Computed values

Formula; Symmetry; System; Functional; Result; expt.
SrCaSn; Pnma; -; DFT-PBEsol; "lattice parameter a 8.303 Å; lattice constant b 5.132 Å; unit-cell edge length c 9.517 Å; calculated density 4.036 g/cm3; ⟨dNN⟩ 3.254 Å; shortest nearest-neighbor distance 3.162 Å"; a = 8.421, b = 5.168, c = 9.685 Å (single crystal, single-crystal X-ray diffraction, on the paper's own axes)
Al2Cu; Immm; (110) surface, 11.3 Å film; DFT-PBE; vacuum work function 4.0 eV; -